We ran vdW-DF2 on zincblende cadmium monosulfide (space group F-43m) and found that its unit-cell parameter a is 6.068 Å. Experiment gives it a = 5.818 Å.

We ran G0W0 from HSE06 on NaCl-type rubidium iodide (on the r2SCAN+rVV10 structure) and found that its calculated minimum direct energy gap is 6.63 eV. Measurements on it find a band gap of 6.1 eV (rocksalt).

We ran vdW-DF-cx on half-Heusler lithium zinc nitride and found that its average volume per atom is 10 Å³/atom. As measured, it has a volume of 9.67 Å³/atom (diffraction).

We ran evGW0 on alpha-tellurium(IV) oxide (space group P4_12_12) (on the r2SCAN structure) and found that its calculated minimum direct energy gap is 4.81 eV. Experimentally, TeO2 (P41212) has a smallest direct gap of 3.79 eV (alpha-TeO2 (paratellurite), powder, diffuse reflectance spectroscopy).

We ran PBE0 on FeSi-type OsSi (space group P213) and found that its calculated minimum direct energy gap is 1.88 eV. In experiments on OsSi (P213), the band gap is 0.34 eV (cubic FeSi type, 300 K).

When indium orthoniobate (space group P2/c) (on the r2SCAN structure) is calculated with AFQMC (remark: in a supercell of 12 atoms, carried to the infinite crystal by the RPA), the average volume per atom is 12 Å³/atom. Measurements on InNbO4 (P2/c) find a volume of 11.96 Å³/atom (diffraction).

When monoclinic zinc tungsten oxide (on the r2SCAN structure) is calculated with CAM-B3LYP, the calculated VBM–CBM gap is 7.5 eV.

We ran vdW-DF3-opt2 on tetragonal tungsten silicide (space group I4/mmm) and found that its formation enthalpy is -0.3 eV/atom. In experiments on it, the formation enthalpy is -91.8 kJ/mol.

When ZnCr2O4 (space group Fd-3m) is calculated with revTPSS, the isotropic shear modulus is 61.2 GPa, the polycrystalline elastic modulus E is 166 GPa, the aggregate Poisson's ratio is 0.355, the C11 is 256 GPa, the C12 is 158 GPa and the C13 is 158 GPa.

We ran HSE06+D3 on chlorargyrite (silver monochloride) and found that its bulk modulus is 51 GPa. Experimentally, it has a bulk modulus of 43.9 GPa.

We ran B3LYP on Be2SiO4 (space group R-3) and found that its unit-cell parameter a is 12.512 Å and its lattice parameter c is 8.281 Å. In the lab, it shows a = 12.472, c = 8.252 Å (phenacite, 298 K, X-ray diffraction).

When BeBr2 (space group Ibam) is calculated with optB88-vdW, the formation enthalpy is -1.1 eV/atom. As measured, it has a formation enthalpy of -353.5 kJ/mol (298.15 K).

We ran BEEF-vdW, with its ensemble's spread on anhydrous beryllium sulfate (space group I-4) and found that its formation enthalpy is -1.8 eV/atom. In experiments on it, the formation enthalpy is -2.066 eV/atom (298 K).

When nickel tungsten oxide (space group P2/c) is calculated with RPBE (remark: in its own antiferromagnetic order), the magnetization M is 0.0 μB per atom.

We ran r²SCAN on LaIn3 (space group Pm-3m) and found that its longitudinal velocity of sound is 3.56 km s⁻¹, its shear-wave speed is 1.98 km s⁻¹ and its Debye temp. is 218 K. Measurements on it find a Debye temperature of 170 K (AuCu3 type, calorimetric, specific heat).

When chalcopyrite silver aluminium diselenide is calculated with r²SCAN+D4, the formation enthalpy is -0.7 eV/atom.